Simulation summary

crystal & symmetry & system & functional & result & lab value \\
\hline
C16H24B2P2 & P-1 & at 2 GPa & rVV10 & atomic volume 8.3 Å3/atom & C16H24B2P2 (P-1) at ambient pressure: volume 9.55 Å³/atom (99 K, diffraction) \\
Mg1 Se2 Te1 Zn2 & P3m1 & - & r2SCAN meta-GGA & heat of formation -0.90 eV per atom & - \\
C1 Fe6 Si2 & P$\bar{6}$2m & FM state & GGA-PBEsol & heat of formation -0.27 eV per atom & - \\
HfTaSTe3 & P3m1 & - & DFT-LDA & D(E) averaged from about 0.2 eV below to about 0.2 eV above E$_{F}$ 0.645 states/eV per atom & - \\